Calculated properties

crystal, symmetry, system, theory, remark, result, lab value
zinc-blende AlAs, F-43m, -, PBEsol, -, volume 23.0 Å³ per atom, volume = 22.67 Å³/atom (diffraction)
HfTiGe2O8, No. 71, -, PBE+U, -, hole mass (harmonic mean over directions) 1.797 m_e, -
Si, No. 12, "(001) surface plane, H-passivated thin film, t = 11.1 Å", r²SCAN, -, ionization energy 5.15 eV, -
GeBi2S2Te2, No. 160, -, PBE, -, calculated band gap 0.68 eV, -
Suzuki phase Li6MgF8, -, "V_F^0 defect (5-fold site), 30-atom simulation cell", PBE+D3(BJ), -, net spin moment of the cell 1 μB; largest spin moment on one atom 0.065 μB, -
ε-In2S3, -, -, PBEsol, -, calculated smallest direct gap 0.717 eV, "In2S3 (β, I41/amd): smallest direct gap = 2.0 eV (300 K, optical)"
ordered Sc0.5Al0.5N, No. 123, "(110) surface plane, 8.7 Å thick", PBE, -, ionization energy 3.67 eV, -
rock-salt ZrN, No. 225, "N_i^0 defect, 32-atom simulation cell", r²SCAN, -, density of states within about 0.4 eV of the Fermi level 0.302 states/eV per atom, -
TiPtSi, No. 216, "(110) surface plane, 4.2 Å thick", PBE, -, surface energy 1.95 J/m², -
VMo2ReS8, -, 2D sheet, PBE, -, formation energy -0.84 eV per atom, -
CaCrO4, I41/amd, "neutral Cr-on-Ca antisite, 36-atom cell, from the pure elements", r²SCAN+rVV10, doubtful: it includes the strain energy of another functional's geometry, formation energy 4.67 eV, -
NdYTa2O8, No. 3, -, r²SCANh, -, largest spin moment on one atom 2.688 μB, -
ilmenite-type MnGeO3, No. 148, "O_i^0 defect, 40-atom simulation cell", PBEsol, -, net spin moment of the cell 0.000 μB; largest spin moment on one atom 4.390 μB, -
AlBAs2, R3m, "(11-20) surface, 5.6 Å film", PBE, -, work function 4.99 eV, -
Ti3MoCo2, No. 42, "(110) surface plane, 4.3 Å thick", LDA, -, work function 3.62 eV, -
marcasite-type NiSb2, -, "(100) surface plane, 7.8 Å thick", LDA, -, work function 4.55 eV, -